Calculated properties

## Ga1 Hf1 Ni1 [#107]
MACE-MPA-0 (machine-learned potential) results
volume per atom: 15.5 A^3/atom

## As2 Ba1 O8 Pt1 [#12]
GGA-PBEsol results
volume per atom: 14.4 A^3/atom

## Cs2 Sn1 Sr1 Te4 [#121]
r²SCAN results
volume per atom: 43.5 A^3/atom

## PtIrCu2 [Fm-3m]
MACE-MPA-0 (machine-learned potential) results
volume per atom: 13.4 A^3/atom

## LN-type zinc metatitanate, -1.6% strain applied along the [1-100] axis
rigid-ion Morse (force field) results
volume per atom: 10.0 A^3/atom

## Al1 In1 N2 [#160], +3% (10-10) biaxial strain
SevenNet-0 (machine-learned potential) results
volume per atom: 13.8 A^3/atom

## Li1 Na7 S4 [#6]
r2SCAN+D3(BJ)-ATM results
volume per atom: 19.7 A^3/atom

## In1 N6 Sc3 Y2 [#156]
GGA-PBEsol results
volume per atom: 12.4 A^3/atom

## Al1 In3 P3 Sb1 [#6]
r²SCAN results
volume per atom: 26.4 A^3/atom

## Ag2 Li1 S4 Sb1 [#82], -1% strain applied along the [110] axis
r²SCAN results
volume per atom: 23.2 A^3/atom

## Ti4C3N [Pm-3m]
rev-vdW-DF2 results
volume per atom: 9.9 A^3/atom

## Ti1 W3 [#123]
HISS results
volume per atom: 15.7 A^3/atom

## fcc palladium, -0.8% (110) biaxial strain
GGA-PBEsol results
volume per atom: 14.5 A^3/atom
measured: unstrained Pd (Fm-3m): volume = 14.75 Å³/atom (diffraction)

## Al1 As4 B1 In2 [#38]
mBEEF results
volume per atom: 22.9 A^3/atom

## Cd2 S1 Se3 Sn2 [#160]
HSE results
volume per atom: 24.4 A^3/atom

## B2 Cu2 S1 Te3 [#5]
GGA-PBEsol results
volume per atom: 19.0 A^3/atom